Calculated properties

Fe2GeSi (P2_1) was studied in DFT-PBE, where its separation of the closest pair of atoms equals 2.307 Å.

Within DFT (LDA), FeNiB2 (010) (Pmc2_1) (thickness t = 3.9 Å) (remark: doubtful) is found to have a surface energy σ of 3.35 J/m^2.

Within r2SCAN+D3(BJ), Bi3SbS2Te2Se2 (Cm) is found to have an average distance from Te to its 3 nearest neighbors of 3.015 Å and an average distance from Se to its 3 nearest neighbors of 2.931 Å.

LiFeP (100) (P4/nmm) (thickness t = 3.6 Å) was studied in DFT-PBEsol (remark: doubtful), where its surface energy σ equals 1.79 J/m^2.

BaAu2 (11-20) (P6/mmm) (thickness t = 4.8 Å) was studied in PET-OMat-S (machine-learned potential), where its surface energy σ equals 0.56 J/m^2.

LiCo3Fe3Si3Ge (R3m) was studied in WC, where its DOS near EF (about ±0.4 eV) equals 0.760 states/eV per atom, its DOS spin polarization near EF equals -42.61 % and its largest local spin magnetic moment μ_spin equals 1.843 Bohr magnetons.

FeSi-type RuSi was studied in DFT (LDA) (remark: doubtful: it includes the strain energy of another functional's geometry), where its ΔHf equals -0.67 eV per atom. Experiment gives RuSi (phase not stated) a formation enthalpy of -84.5 kJ/mol (298 K).

A neutral C vacancy in Ti3NbCN3 (R3m) (32-atom cell, from the pure elements) was studied in PET-OMAD-S (machine-learned potential), where its formation energy E_f equals 0.79 eV.

Within SCAN, a neutral copper-site vacancy in L12 AuCu3 (Pm-3m) (32-atom supercell) is found to have a DOS near EF (about ±0.4 eV) of 0.289 states/eV per atom.

Within DFT (LDA), selenium replacing nitrogen (next to 4 Hf and 2 Zr) in Hf3Zr3C2N2 (P1) (1 in every 6 substituted) (remark: doubtful) is found to have a substitution energy of 3.59 eV.

SnGe2S3Se3 (P31m) was studied in HSE06@PBE, where its calculated lowest direct bandgap equals 1.260 eV.

Within DFT-PBEsol, HfTi2N3 (110) (I4/mmm) (thickness t = 4.3 Å) is found to have a vacuum work function of 2.52 eV.

Ca3MgO4 (Pm-3m) was studied in DFT-PBEsol, where its volume per atom equals 12.7 Å3/atom.

Within DFT-r2SCAN, Se substituting for Sb (next to 2 Al and 2 Ga) in Ga3AlP2Sb2 (Cm) (1 in 8) (remark: doubtful) is found to have a substitution energy of -0.52 eV.

Within DFT-PBE, antimony replacing zirconium in HfZrO4 (C2/m) (doped with 16.7% antimony) is found to have a calculated maximum gap around the Fermi energy of 2.357 eV and a calculated HOMO-LUMO gap of 0.188 eV.

Within PBE0@PBE, LaNbO4 (001) (I4_1/a) (thickness t = 8.8 Å) is found to have a calculated lowest direct bandgap of 6.721 eV. Measurements on bulk LaNbO4 (monoclinic fergusonite, C2/c) find a band gap of 4.35 eV (powder, UV-vis diffuse reflectance).